* SrH2 (Fm-3m): HSE06 magnetic moment per atom 0.00 μ_B/atom
* fergusonite lutetium orthoniobate (No. 15): r2SCAN+rVV10 mean atomic volume 11.7 A^3/atom
* trigonal GeSiHI (No. 156): r²SCAN theoretical density 3.77 g cm⁻³, energy relative to the most stable decomposition products 118 meV atom⁻¹, cohesive energy E$_c$ 3.07 eV atom⁻¹
* Ra3SnS4 (R3m): HSE06 theoretical energy gap 2.31 eV
* rhombohedral potassium hexafluoroiodate(V) (No. 166): vdW-DF3-opt2 mean atomic volume 16.2 A^3/atom
* tetragonal RhPb$_2$ (No. 139): PBE mean atomic volume 24.4 A^3/atom; vs experiment: RhPb2 (I4/mcm): volume = 21.64 Å³/atom (diffraction)
* LiNbO3-type LiOsO3 (R3c): r²SCAN TDDFT absorption depth at 30.4 nm 14.0 nm, TDDFT absorption depth at 58.4 nm 6.4 nm, R(30.4 nm) from TDDFT 1.51 %, R(58.4 nm) from TDDFT 13.0 %
* monoclinic KVWO$_6$ (No. 9): at 0 K, PBEsol max. clamped EO coefficient r$_{ij}$ 48.75 pm/V, highest clamped EO figure of merit n³r 536.6 pm/V, maximum clamped n³r/ε (ε along the applied field) 18.13 pm/V
* LiHf3N4 (R-3m): r²SCAN magnetic moment per atom 0.00 μ_B/atom
* trigonal AuSb$_8$ (No. 164), wavelength: 633, thickness: 10: PBEsol, for the best-conducting or the mean polarisation (remark: above a zero of ε1 at 0.39 eV that is too damped to count) lowest plasmon resonance energy (max-conductivity or avg. polarization) 15.97 eV
* cubic Sn$_6$SiO$_8$ (No. 216): HSE06 theoretical energy gap 2.25 eV
* LiNbO3-type zinc metatitanate: r²SCAN high-frequency dielectric constant ε$_∞$ 5.52, lowest zone-center optical phonon frequency 127 1/cm, wavenumber of the highest vibrational mode at the Brillouin zone center with TO–LO splitting 790 1/cm